Q: What does PET-MAD-S 1.6 (machine-learned potential) give for PtAu2 (I4/mmm)?
A: The mean atomic volume is 17 Å^3/atom.

Task: estimate the MS1 result for Sc4S (R-3m) (at a pressure of 0.5 GPa).
Answer: density of states within about 0.2 eV of the Fermi energy 1.247 states/eV per atom

Q: What does PET-OMat-S (machine-learned potential) give for ordered Zn0.25Cd0.75ZrBi (I4mm) (remark: without LO-TO splitting)?
A: The highest Γ-point phonon frequency is 197 cm^-1.

Q: What does DFT-r2SCAN give for SrTaF7 (P2_1/m)?
A: The lattice parameter a is 4.874 Å, the b lattice parameter is 7.218 Å, the unit cell dimension c is 6.718 Å, the crystal density is 5.658 g cm⁻³, the average nearest-neighbor distance is 2.013 Å and the ∠(a, c) of the conventional cell is 94.30 degrees.
In experiments on it, a = 4.875, b = 7.196, c = 6.722 Å (cell quoted from ICSD 417254, on the paper's own axes).

Task: estimate the SG4 result for WC-type ruthenium monoboride (+2% biaxial strain parallel to (10-10)).
Answer: softest optical mode frequency at q = 0 (negative if unstable) 524.7 cm^-1

Q: What does DFT-PBEsol give for RuGa2 (Fddd) (-1% biaxial strain parallel to (100))?
A: The E_strain is 3.369 meV atom⁻¹ and the mean in-plane normal stress in the tension-positive convention is -3.957 GPa.

Q: What does DFT-HSE06 give for Ca4La4IrRu (I4/mmm)?
A: The bulk modulus is 37 GPa.

Q: What does vdW-DF-cx give for Pb5Ge4Si3 (P3m1) (same cell size and shape as Sn5Ge4Si3)?
A: The density of states within about 0.4 eV of the Fermi energy is 0.254 states/eV per atom.

Task: estimate the DFT-r2SCAN result for MgY2Ni2 (Immm) (at a pressure of 1.5 GPa).
Answer: mean atomic volume 20 Å^3/atom

Q: What does r²SCAN-L give for Ga3Al2N2Sb3 (R3m)?
A: The density of states within about 0.2 eV of the Fermi energy is 0.217 states/eV per atom.

Task: estimate the PET-MAD-S 1.6 (machine-learned potential) result for Fr2AgInCl6 (Fm-3m).
Answer: Hill shear modulus 16.22 GPa, aggregate Young's modulus Y (VRH) 41.61 GPa, elastic stiffness coefficient c11 57.22 GPa, elastic stiffness coefficient c12 19.35 GPa, elastic stiffness coefficient c44 14.62 GPa and Hill-averaged Poisson ratio 0.283

Q: What does PET-MAD-S 1.6+D3(BJ) (machine-learned potential) give for MoBr6 (P-31m) (at 3 GPa)?
A: The softest optical mode frequency at q = 0 (negative if unstable) is 62.84 cm^-1.